Simulation summary

* LuAcS3 [Pnma, #62]: GGA-PBEsol cell volume per atom 24.6 Å3/atom
* LaTeCl [P4/nmm]: r2SCAN+rVV10 cell volume per atom 28.4 Å3/atom
* La3BN [P3m1]: r2SCAN+rVV10 cell volume per atom 25.4 Å3/atom
* ReAl [Pm-3m]: r²SCAN cell volume per atom 14.1 Å3/atom
* TaWAs2 [P-6m2, #187]: r²SCAN cell volume per atom 16.8 Å3/atom
* SrNiSi [Pnma, #62]: r2SCAN+rVV10 cell volume per atom 21.7 Å3/atom
* Ti3Co3BeB2 [P-62m]: r²SCAN cell volume per atom 10.5 Å3/atom
* PdInSb [F-43m, #216]: r2SCAN+rVV10 cell volume per atom 22.3 Å3/atom
* BaIn2Br4 [Pmmn, #59]: r2SCAN+rVV10 cell volume per atom 33.0 Å3/atom
* ZnAs (zinc monoarsenide) [Pbca, #61]: r2SCANh cell volume per atom 19.4 Å3/atom; vs measured: volume = 19.46 Å³/atom (100 K, diffraction)
* scheelite-type lutetium orthovanadate: r²SCAN cell volume per atom 11.3 Å3/atom; vs measured: LuVO4 (I41/amd): volume = 12.80 Å³/atom (298 K, diffraction)
* LaTe3 [Cmcm]: r2SCAN+rVV10 cell volume per atom 32.3 Å3/atom
* YV3B2 [P6/mmm]: GGA-PBEsol cell volume per atom 13.0 Å3/atom
* Bi(BF4)F2 [P21]: r2SCAN+rVV10 cell volume per atom 12.7 Å3/atom
* ZnHfN2 [R-3m]: r2SCAN+rVV10 cell volume per atom 13.7 Å3/atom
* CaBeBr4 [Cmcm, #63]: rev-vdW-DF2 cell volume per atom 28.8 Å3/atom